DFT results

With SevenNet-l3i5 (machine-learned potential), we obtain for Ba₂SnRuO₆ (No. 225) a G_Hill of 69.79 GPa, a Hill-averaged Young's modulus of 181.1 GPa, a c11 of 242.2 GPa, a c12 of 102.8 GPa, a c44 of 69.83 GPa and a Poisson's ratio (Hill) of 0.298.
With PBE, we obtain for hexagonal indium(III) nitride a G_Hill of 52.69 GPa, a Hill-averaged Young's modulus of 137.9 GPa, a c11 of 197.6 GPa, a c12 of 91.41 GPa, a c13 of 75.05 GPa and a c33 of 204.8 GPa. Experimentally, it has a C12 of 104 GPa (298 K). Experimentally, InN (P63mc) has a C11 of 225 GPa (film, grazing-incidence inelastic x-ray scattering), a C13 of 108 GPa (film, grazing-incidence inelastic x-ray scattering) and a C33 of 265 GPa (film, grazing-incidence inelastic x-ray scattering).
With PBEsol, we obtain for Al2NP (P3m1) (remark: doubtful) a G_Hill of 54.49 GPa, a Hill-averaged Young's modulus of 141.5 GPa and a c12 of 83.82 GPa.
Calculations on AgNaClBr (No. 156) with PET-OMat-S (machine-learned potential) yield a G_Hill of 3.22 GPa, a Hill-averaged Young's modulus of 9.16 GPa, a c11 of 26.08 GPa, a c12 of 19.60 GPa, a c13 of 16.94 GPa and a c33 of 23.74 GPa.